Computed values

aluminum orthotantalate (AlTaO4) (P2/c, monoclinic), (1 1 -1) slab by r²SCAN → surface energy per unit area 1.17 J/m²
BaPbV2O7 (P21/c, monoclinic) by HSE → calculated band gap 4.37 eV
TiPo2O6 (Aea2, orthorhombic) by HSE → magnetic moment per atom 0.00 μB per atom
BaPbAl4O8 (Ama2) by DD-RSH-CAM with spin-orbit coupling → calculated band gap 6.91 eV
ZnGa2GeP4 (I-4, tetragonal), temperature: 300 by HSE → phonon thermal conductivity in the direction of highest conductivity at room temperature from HSE06 Boltzmann transport calculations 62.30 W m⁻¹ K⁻¹, Tr(κL)/3 of the isotope-pure crystal at room temperature from the phonon Boltzmann equation with HSE06 66.72 W m⁻¹ K⁻¹, τ_4ph⁻¹/τ_tot⁻¹ for heat-carrying phonons at room temperature (HSE06, Boltzmann equation) 11.0 %, phonon mean free path at which the normalized cumulative κL reaches 0.5 (BTE with HSE06, T = 300 K) 654.4 nm, BTE-calculated a-axis lattice thermal conductivity κL at room temperature at the HSE06 level 62.30 W m⁻¹ K⁻¹, lattice thermal conductivity along the b axis at room temperature from the Boltzmann transport equation with HSE06 62.30 W m⁻¹ K⁻¹
pyrite-type MgSe2 by Meep, on r2SCAN with the gap of HSE06 → wire grid polarizer contrast ratio at 193 nm 35.4 dB, transmission of the wire grid at 193 nm 19 %
LiTaI6 (R-3), (10-11) surface by r2SCAN+rVV10 (remark: may be polar) → surface energy per unit area 0.25 J/m²
neodymium aluminum oxide (NdAlO3) (R-3c, rhombohedral) by r2SCAN+rVV10 → rigidity modulus 128 GPa, modulus of elasticity 320 GPa
LiPd2Ga (I4/mmm), (213) surface by r²SCAN → workfunction 3.91 eV
Na6BaCa3Nb2P8 (P-3m1, trigonal) by HSE → calculated smallest direct gap 1.29 eV, volumetric mass density 2.80 g cm⁻³, formation energy with respect to competing phases 70 meV per atom
2H-VTe2 (P63/mmc), (0001) surface by r2SCAN+D4 → surface energy per unit area 0.15 J/m²
WO3 (Pm-3m) by r2SCAN+U → bulk modulus B0 257 GPa [experiment: WO3 (P21/c): bulk modulus 27 GPa]
trifluoramine (NF3) (R3m, rhombohedral) by HSE06+D3 → cell volume per atom 17.7 Å³/atom
Li2MgB3 (P63/mmc), (21-30) surface by r2SCAN+rVV10 → workfunction 3.19 eV
AlGe2Te (P-3m1) by r2SCAN+rVV10 → bulk modulus B0 37 GPa
CuBS2 (R3c) by r2SCAN+rVV10 → magnetic moment per atom 0.00 μB per atom
stibnite (antimony(III) sulfide), (3 0 1) slab by r2SCAN+rVV10 → surface energy per unit area 0.28 J/m²
MgB2C2 (Cmce, orthorhombic), temperature: 300 by Boltzmann equation in PET-MAD, on a structure that the potential relaxed and DFT didn't → average lattice thermal conductivity at room temperature from the Boltzmann transport equation with a machine-learned potential 17.85 W m⁻¹ K⁻¹, BTE-calculated κ_latt in the direction of easiest heat flow at room temperature (ML interatomic potential) 23.75 W m⁻¹ K⁻¹, lattice thermal conductivity along the least conductive direction at room temperature (BTE, machine-learned potential) 9.14 W m⁻¹ K⁻¹, ratio of largest to smallest principal lattice thermal conductivity at room temperature from the phonon Boltzmann equation with a machine-learnt potential 2.60, average isotopically pure lattice thermal conductivity at room temperature (BTE, machine-learning potential) 20.46 W m⁻¹ K⁻¹, mean relative phonon linewidth at room temperature (BTE, machine-learning potential) 0.83 %
Zn2SbAs (P212121, orthorhombic), temperature: 600, bands: hse06, carriers: electrons, doping: 19 by phonons at Γ and the response to a field (r2SCAN+rVV10) → DC dielectric constant specified in the AMSET settings 26.2, effective polar phonon frequency in energy units 18 meV
LiMnScTi3O8 (R3m, rhombohedral) by r²SCAN → largest atomic magnetic moment 3.98 μ_B, μ_0M_s 0.00 T
Hf3InB4 (P-6m2, hexagonal) by r²SCAN → rigidity modulus 142 GPa, modulus of elasticity 338 GPa
Sc6MoO12 (R-3) by phonons at Γ and the response to a field (r2SCAN) → DC dielectric constant specified in the AMSET settings 40.4, effective polar phonon frequency in energy units 76 meV
Nb3V5O20 (P1, triclinic) by r2SCAN+U → cell volume per atom 14.1 Å³/atom
Mo2SiSe2S4 (P-3m1) by optB86b-vdW → cell volume per atom 18.8 Å³/atom
Ru2HfSi (Fm-3m, cubic), temperature: 900, bands: hse06, carriers: electrons, doping: 19 by perturbation theory (r2SCAN) → ε∞ used in AMSET 26.5
La2CuScO6 (P21/c, monoclinic) by r2SCAN+U with independent particles and r2SCAN+U's gap, where absorption reaches 1 per μm (remark: by direct transitions alone, 0.07 eV above the indirect gap) → optical absorption edge taken at α = 1 μm⁻¹ 1.58 eV
(0001) TiSnO3 surface (P6322, hexagonal) by r²SCAN → surface energy per unit area 0.03 J/m²
CdAu2SnS4 (C2/m), temperature: 300 by HSE → lattice part of the thermal conductivity parallel to c at room temperature (Boltzmann transport theory, HSE06 hybrid DFT) 2.37 W m⁻¹ K⁻¹
Sc2TcAl (Fm-3m, cubic) by r²SCAN → volumetric mass density 4.96 g cm⁻³, formation energy with respect to competing phases 33 meV per atom, energy of cohesion 4.87 eV/atom, DOS at EF 0.49 per eV per atom
Cs4BaSr3Sb3AsO12 (P3, trigonal) by r²SCAN → lattice contribution to the thermal conductivity along a at room temperature (Boltzmann transport, r2SCAN functional) 1.27 W m⁻¹ K⁻¹, BTE-calculated b-direction phonon thermal conductivity κph at room temperature in r2SCAN 1.27 W m⁻¹ K⁻¹, r2SCAN BTE lattice thermal conductivity along c at room temperature 0.54 W m⁻¹ K⁻¹, phonon mean free path at 50% cumulative lattice thermal conductivity at room temperature (BTE, r2SCAN) 20.2 nm, lattice contribution to the thermal conductivity at room temperature (directional average, single isotope per element, r2SCAN + BTE) 1.03 W m⁻¹ K⁻¹, τ_4ph⁻¹/τ_tot⁻¹ for heat-carrying modes (r2SCAN-BTE, T = 300 K) 9.2 %
scandium oxysulphide (Sc2O2S) (P63/mmc, hexagonal) by r²SCAN → cell volume per atom 13.5 Å³/atom [experiment: volume 13.43 Å³/atom (diffraction)]
Mg2TeS (R3m) by r2SCAN+rVV10 → calculated band gap 2.04 eV